Computed values

## TaRu3Al2 (P4/mmm, tetragonal), at the lattice parameters of TaRu3In2
r2SCAN results
density of states within about 0.2 eV of the Fermi level: 0.402 states/eV per atom

## YLiAu4 (R3m, rhombohedral)
r²SCAN-L results
density of states within about 0.2 eV of the Fermi level: 0.512 states/eV per atom

## Al3InSe4 (Pm-3m, cubic), +0.8% uniaxial strain parallel to [110]
LDA results
remark: doubtful
density of states within about 0.2 eV of the Fermi level: 0.497 states/eV per atom

## PdCoO2 delafossite, (10-10)-plane biaxial strain: -0.8%
HSE06 results
density of states within about 0.2 eV of the Fermi level: 0.075 states/eV per atom
energy relative to the unstrained cell: 2.307 meV/atom
mean in-plane stress, positive in tension: -4.620 GPa

## Pd2Si (Immm), on the lattice of Cu2Si
r2SCAN results
density of states within about 0.2 eV of the Fermi level: 0.367 states/eV per atom
mean Fermi velocity: 8.701 10⁵ m/s
Drude plasma energy (mean over directions): 8.244 eV
resistivity times mean free path, ρλ (mean over directions): 6.921 10⁻¹⁶ Ω m²
lab value: unstrained Pd2Si (P-62m): plasma energy 2.8 eV (Drude fit to optical constants)

## AgY2 (P4/mmm, tetragonal), at the lattice parameters of MgY2
HSE06 results
density of states within about 0.2 eV of the Fermi level: 1.037 states/eV per atom

## Cr2Zn (I4/mmm)
r2SCAN results
remark: not the ground state; doubtful
density of states within about 0.2 eV of the Fermi level: 0.702 states/eV per atom
mean Fermi velocity: 2.276 10⁵ m/s

## TaSnSe2 (P-6m2, hexagonal), -0.75% uniaxial strain parallel to [1-100]
HSE06 results
density of states within about 0.2 eV of the Fermi level: 0.305 states/eV per atom
mean Fermi velocity: 5.730 10⁵ m/s
energy relative to the unstrained cell: 0.592 meV/atom
uniaxial stress, positive in tension: -1.077 GPa